Simulation summary

DFT (r2SCAN) run on ordered Sn0.25Ge0.75Se (space group #12) finished: density = 5.747 g/cm³, mean distance to the nearest neighbour = 2.751 Å, lattice constant a = 13.40 Å, lattice constant b = 4.043 Å, lattice constant c = 7.077 Å, β of the conventional cell = 100.3 °
DFT (PBEsol) run on Hf4ZrCN4 (space group #160) (remark: doubtful: it includes the strain energy of another functional's geometry) finished: formation energy = -1.9 eV/atom
hybrid DFT (HSE06) run on SnSe, sheet finished: ionization energy = 4.4 eV
SevenNet-l3i5 (machine-learned potential) run on Sr2MnN2F2 (space group #139), under 10 GPa finished: volume = 13 Å³/atom
DFT (PBEsol) run on PbBi2Te4 (space group I-4m2) finished: formation energy = -0.1 eV/atom; vs experiment: PbBi2Te4 (R-3m): formation enthalpy -150 kJ/mol
DFT (PBEsol) run on PbZrO3 (space group #38), biaxially strained by +0.5% in the (010) plane finished: volume = 15 Å³/atom; vs experiment: unstrained PbZrO3 (Amm2): volume 14.36 Å³/atom (diffraction)
r²SCAN+rVV10 run on TaHfSe4 (space group P2/m) finished: calculated band gap = 0.0 eV
DFT-LDA run on LiAg7 (space group Fm-3m), +1.6% uniaxial strain along [110] finished: density = 9.984 g/cm³, mean distance to the nearest neighbour = 2.810 Å, shortest distance from Ag to its first shell of neighbours = 2.810 Å, longest distance from Ag to its first shell of neighbours = 2.859 Å, mean transverse strain = -0.536 %
DFT (PBE) run on Al2Mo (space group Fm-3m) (remark: doubtful) finished: net magnetic moment = 0.4 μB/atom
DFT (PBE) run on Mn2Cu9Bi3 (space group Amm2) finished: formation energy = 0.2 eV/atom
DFT (PBEsol) run on MnCoPdNi (space group #47), biaxially strained by +1% in the (001) plane (remark: doubtful) finished: mean Fermi velocity = 2.415 10⁵ m/s
DFT (PBEsol) run on In3AlGa2N6 (space group #157), uniaxial [0001] strain of -3% finished: mean electron effective mass = 0.10 m_e
DFT (r2SCAN) run on ordered W0.5Mo0.5N (space group #9), biaxially strained by +1.5% in the (010) plane finished: calculated band gap = 0.0 eV
r²SCAN+rVV10 run on NiIn2O4 (space group #139), same cell size and shape as NiY2O4 finished: net magnetic moment = 0.2 μB/atom
DFT (PBEsol) run on ZrSe2 (space group #14) finished: density = 6.104 g/cm³, mean distance to the nearest neighbour = 2.647 Å, lattice constant a = 6.273 Å, lattice constant b = 6.668 Å, lattice constant c = 6.548 Å, β of the conventional cell = 98.18 °; vs experiment: ZrSe2 (hexagonal, P-3m1): density 5.48 g/cm³
SevenNet-l3i5 (machine-learned potential) run on CsCl-type CdAg finished: volume = 20 Å³/atom; vs experiment: volume 18.46 Å³/atom (diffraction)
DFT (PBEsol) run on Ba2ZrSnO6 (space group #225) (remark: without LO-TO splitting) finished: highest zone-center phonon frequency = 767 cm-1
DFT (PBE) run on rhombohedral In2O3, biaxially strained by +3% in the (0001) plane finished: hole mass (harmonic mean over directions) = 2.422 m_e
HSE06@PBE run on InGaAsP (space group Cm), -1% biaxial strain in the (010) plane finished: calculated smallest direct gap = 0.895 eV
EAM (force field) run on CoAg2Cu5 (space group #156) (remark: without LO-TO splitting) finished: highest zone-center phonon frequency = 261 cm-1
PBE+D3(BJ) run on AlB3N4 (space group #25) finished: lattice constant a = 2.640 Å, lattice constant b = 6.405 Å, lattice constant c = 4.708 Å, density = 2.408 g/cm³, mean distance to the nearest neighbour = 1.500 Å, shortest distance from Al to its first shell of neighbours = 1.662 Å
GLLB-SC run on ordered WSe1.25S0.75 (space group #8) finished: calculated band gap = 1.3 eV
DFT (r2SCAN) run on Sb2WO6 (space group Aea2), +2% biaxial strain in the (010) plane, other dimensions held finished: hole mass (harmonic mean over directions) = 1.913 m_e
Stillinger-Weber (force field) run on CdZn4S4Se (space group #160), +1.5% equibiaxial strain in (0001), other strain components zero finished: energy relative to the unstrained cell = 5.548 meV/atom, mean in-plane stress, positive in tension = 2.724 GPa